DFT results

compound	space group	method	volume [Å³ per atom]	observed
Mn5LaSr4O13	P2/m, monoclinic	r2SCAN+U	12	-
CaMoB3	P21/m	DFT-r2SCAN	12	-
NpAg2O4	C2/m, monoclinic	DFT-r2SCAN	15	-
InNi8Fe2	C2/m, monoclinic	DFT-r2SCAN	12	-
InPS4	P-42c	r2SCAN+rVV10	26	InPS4 (I-4): volume 23.87 Å³/atom (diffraction)
Ru2NbTi	P4/mmm, tetragonal	DFT-r2SCAN	15	-
Sc2Pt4Ga3	C2/m	DFT-r2SCAN	17	-
calcium imide (CaNH)	Pnma, orthorhombic	DFT-r2SCAN	12	-
HfCoIrIn	F-43m	DFT-r2SCAN	16	-
Cs2LiNpI6	R-3m	r2SCAN+U	45	-
InCuLa2S5	Cmc2_1, orthorhombic	DFT-r2SCAN	22	-
Sc4As2TeSe	P2/m, monoclinic	DFT-r2SCAN	22	-
tantalum monoboride (TaB)	Cmcm, orthorhombic	DFT-r2SCAN	11	volume 11.21 Å³/atom (diffraction)
FeCs3S3	Cmce, orthorhombic	r2SCAN+rVV10	33	-
AuMgSr4	P2_1/m, monoclinic	DFT-r2SCAN	41	-
Cs6OS2	P2_1/c, monoclinic	r2SCAN+rVV10	36	-
C7H12CuN5S3	P2_1/m, monoclinic	r2SCAN+rVV10	10	-
dicalcium plumbide (Ca2Pb)	Pnma, orthorhombic	DFT-r2SCAN	33	-
Cs2CuZnCl6	I4/mmm	r2SCAN+U+rVV10	26	-
FeRu3Ga2	P4/mmm	DFT-r2SCAN	13	-
Hf4C2SeS	P-6m2, hexagonal	DFT-r2SCAN	15	-
Al2AuMgLa	Imm2, orthorhombic	DFT-r2SCAN	22	-
Bi2AuPtSr	P2_1/m, monoclinic	r2SCAN+rVV10	26	-
VSc3C4	Immm, orthorhombic	DFT-r2SCAN	12	-
C24H31BN9Tl	R3m, rhombohedral	r2SCAN+rVV10	10	-
C8H5Mn2NO8	P-1	r2SCAN+rVV10	10	-
PtRhAs	F-43m, cubic	DFT-r2SCAN	16	-
C10H10O4	P-1, triclinic	r2SCAN+rVV10	9	volume 9.58 Å³/atom (120 K, diffraction)
Zr2CoPt3Si4	P-4m2	DFT-r2SCAN	16	-
Ca2LaCu4Ga2	C2/m	DFT-r2SCAN	20	-
BaIr2GaGe	P4/nmm	DFT-r2SCAN	20	-
Fr2MnCl5	I4mm	r2SCAN+U+rVV10	34	-